C20H10N4O2 (P-1): theory against experiment

Volume: experiment: 10.30 Å³/atom (296 K, diffraction) | calculated: r²SCAN+D3(BJ) 9.838 Å³/atom; r²SCAN+rVV10 9.737 Å³/atom; PET-OMat-S+D3(BJ) (machine-learned potential) 9.866 Å³/atom; rVV10 9.905 Å³/atom